Calculated properties

Pd$_5$GeAs in P4/mmm was studied in r2SCAN, where its interband ε2 (3 eV) equals 12 and its interband ε2 (5 eV) equals 6.9. KSc3Cr2O8(OH)6 in R-3m was studied in r2SCAN, where its quadrupole coupling size (Sc) equals 18.1 MHz, its highest NQR line (Sc) equals 3.85 MHz, its field gradient Vzz (Cr) equals -1.43 ×10²¹ V/m², its field gradient's asymmetry (Cr) equals 0.00, its quadrupole coupling size (Cr) equals 5.20 MHz and its highest NQR line (Cr) equals 2.60 MHz. Within HSE06, UPO$_4$F$_2$ in Pmmn is found to have a sizes of the largest moments within atomic spheres (U) of 0.84 μB. PaAgNa$_2$Te$_4$ in P2/m was studied in r2SCAN+rVV10, where its volume equals 30.0 Å³/atom. Within r2SCAN, Al$_4$Hf$_2$C$_5$ in R-3m is found to have a colour CIELAB (L*) of 70, a colour CIELAB (a*) of -5, a colour CIELAB (b*) of 23 and a colour CIELAB (C*) of 24. NaCl-type mercury(II) telluride was studied in r2SCAN+rVV10, where its unscreened plasma energy of free electrons equals 6.38 eV, its lowest plasmon equals 1.37 eV, its width of clear window above plasmon equals 0.00 eV, its sunlight absorbed by an opaque piece equals 38 %, its daylight through a 10 nm film equals 11 % and its mean interband ε2 from 800 to 2500 nm equals 2.2. Within r2SCAN+rVV10, Y$_5$La$_3$Se$_8$ in R-3m is found to have a resistivity times mean free path along worst axis of 13.9 ×10⁻¹⁶ Ω m². IrCa$_7$N$_6$ in Ibam was studied in r2SCAN shifted to the HSE06 gap, where its refractive index at long wavelengths equals 2.88, its electronic permittivity equals 8.32, its refractive index at 589 nm equals 2.26, its birefringence at long wavelengths equals 0.767, its birefringence at 589 nm equals 0.773 and its onset of direct absorption at 1 per μm equals 1.27 eV. Within r2SCAN, Al$_2$Y$_5$ in Ibam is found to have a formation energy of -0.22 eV/atom. NaCaBeCl5 in C2/c was studied in r2SCAN+rVV10, where its nearest neighbours (Be–Cl) equals 2.03 Å, its nearest neighbours (Ca–Cl) equals 2.63 Å and its nearest neighbours (Na–Cl) equals 2.68 Å. As measured, WS2 (P63/mmc) has a refractive index of 3.75 (at 1550 nm, in the basal plane, spectroscopic ellipsometry). As measured, WS2 (layered, uniaxial, P63/mmc) has a refractive index of 2.44 (at 1550 nm, along c, spectroscopic ellipsometry). Within r2SCAN shifted to the HSE06 gap with spin–orbit coupling, WS$_2$ (tungsten(IV) sulfide) in P-6m2 is found to have a refractive index at 589 nm (across c) of 4.17 and a refractive index at 589 nm (along c) of 2.75. C$_{17}$H$_{16}$N$_2$O$_5$ in Cc was studied in r2SCAN+rVV10, where its energy above hull equals 329 meV/atom, its cohesive energy equals 4.95 eV/atom and its density equals 1.46 g/cm³. Within r2SCAN with spin–orbit coupling, Rb3OsH7 in Fmm2 is found to have a valence spin splitting of 3 meV and a conduction spin splitting of 0.00 meV. Pb$_5$Ba$_3$ in Cmcm was studied in r2SCAN, where its mean Bader basin volume (Ba) equals 31.2 Å³ and its mean Bader basin volume (Pb) equals 41.0 Å³. Al$_3$Fe$_4$Mn in P4/mmm was studied in r2SCAN, where its colour CIELAB (L*) equals 79, its colour CIELAB (a*) equals 0.00, its colour CIELAB (b*) equals 3 and its colour CIELAB (C*) equals 3. Within r2SCAN, Hf$_4$GeC$_3$ in P6$_3$/mmc is found to have a states at the Fermi level per eV per atom of its element (Hf 5d) of 0.33, a states at the Fermi level per eV per atom of its element (Ge 4s) of 0.015, a states at the Fermi level per eV per atom of its element (Ge 4p) of 0.22 and a states at the Fermi level per eV per atom of its element (C 2p) of 0.077.